Calculated properties

## LiCl in F-43m
r2SCAN results
total magnetic moment per atom: 0.00 μB per atom

## KMn₄Ru₂Te₂ in I4/mmm
r2SCAN results
total magnetic moment per atom: 0.00 μB per atom

## KCaBi in P4/nmm
r2SCAN results
total magnetic moment per atom: 0.00 μB per atom

## Ni₂MnAl in Fm-3m
r2SCAN results
total magnetic moment per atom: 1.20 μB per atom

## HTT La₂NiO₄
r2SCAN results
total magnetic moment per atom: 0.00 μB per atom

## LiF in R-3m
r2SCAN results
total magnetic moment per atom: 0.00 μB per atom

## BaAl(BO₃)F₂ in P-62c
r2SCAN results
total magnetic moment per atom: 0.00 μB per atom

## BaCaSiO₄ in P3m1
r2SCAN results
total magnetic moment per atom: 0.00 μB per atom

## La2Co15Br2 in P-3
r2SCAN results
remark: the magnetic order is undecided
total magnetic moment per atom: 1.37 μB per atom

## LaCoO(BO₃) in Pm
r2SCAN results
total magnetic moment per atom: 0.00 μB per atom

## Mg4NCl5 in C2/c
r²SCAN+U results
total magnetic moment per atom: 0.00 μB per atom

## ZrCuSiAs-type LaMnAsO in P4/nmm
r²SCAN+rVV10 results
total magnetic moment per atom: 0.00 μB per atom

## hausmannite (Mn₃O₄)
r²SCAN+U results
total magnetic moment per atom: 0.00 μB per atom
expt.: saturation moment per atom = 0.2643 μB (spinel, single crystal, magnetometry)

## Mn₄Ru₂TlTe₂ in P4/mmm
r2SCAN results
total magnetic moment per atom: 0.00 μB per atom

## Co₅Si₂ in R-3m
r2SCAN results
total magnetic moment per atom: 0.93 μB per atom

## CuMn₂O₄ in I4₁/amd
r2SCAN results
total magnetic moment per atom: 0.00 μB per atom

## Sr₂TcO₄ in I4/mmm
r2SCAN results
total magnetic moment per atom: 0.00 μB per atom

## MnAs in F-43m
r2SCAN results
total magnetic moment per atom: 2.00 μB per atom
expt.: MnAs (hexagonal NiAs-type, P63/mmc): saturation moment per atom = 1.7 μB (single crystal, 0 K, magnetization)

## Mn₆CrO₇ in I-4m2
r2SCAN results
total magnetic moment per atom: 0.00 μB per atom

## cubic LaAlO3 in Pm-3m
r2SCAN results
total magnetic moment per atom: 0.00 μB per atom